Simulation summary

| crystal | space group | case | measured | method | remark | result |
|---|---|---|---|---|---|---|
| BaClF | F-43m | under 8 GPa | BaClF (phase not stated) at ambient pressure: density = 4.51 g/cm³ (291 K, tetragonal) | LDA | - | lattice constant a 6.458 Å; density 4.728 g/cm³; mean distance to the nearest neighbour 2.797 Å; shortest distance from Ba to its first shell of neighbours 2.797 Å; longest distance from Ba to its first shell of neighbours 2.797 Å; change in volume -11.99 % |
| CoPd | R-3m | uniaxially strained by +2% along [0001], zero transverse strain | unstrained Co0.5Pd0.5 (alloy, Fm-3m): ordered moment = 1.97 μB (for Co, magnetic diffuse neutron scattering) | PBE | - | density of states within about 0.2 eV of the Fermi level 1.091 states/eV per atom; mean Fermi velocity 3.594 10⁵ m/s; spin polarisation near the Fermi level -73.10 %; largest spin moment on one atom 1.983 μB |
| Al2HfO6Pb | R32 | - | - | LDA (VWN) | - | calculated smallest direct gap 3.091 eV |
| Ir3O8Ti | Cmmm | - | - | PBE | - | density of states within about 0.4 eV of the Fermi level 0.411 states/eV per atom |
| HfVO4 | Cmmm | -0.8% uniaxial strain along [100] | - | r2SCAN+rVV10 | - | largest spin moment on one atom 1.009 μB |
| ZrHfTa2Si2 | Amm2 | at 6 GPa | - | LAK | - | density of states within about 0.2 eV of the Fermi level 0.657 states/eV per atom |
| Br3CsGeI3Rb | C2 | - | - | rSCAN | doubtful: it includes the strain energy of another functional's geometry | formation energy -1.19 eV/atom |
| C2SiTa | P3m1 | - | - | MACE-MPA-0 (machine-learned potential) | - | volume 12.3 Å³/atom |